Within an optimally tuned hybrid with spin-orbit coupling, ZnSO4 (Pnma) is found to have a calculated band gap of 8.1 eV.

rhombohedral HoZnPO (R-3m, No. 166) was studied in r2SCAN+rVV10 (remark: 4f moments left out), where its net moment equals 0.0 μB/atom.

Within r2SCAN meta-GGA, the (21-1) surface of Sr2HfTiO6 (P21/c) is found to have an ionization energy of 6.3 eV.

Within HSE06 hybrid DFT, orthorhombic La2WO6 (P212121, No. 19) is found to have a volume of 15 Å³/atom. Measurements on La2WO6 (Pmn21) find a volume of 15.04 Å³/atom (298 K, diffraction).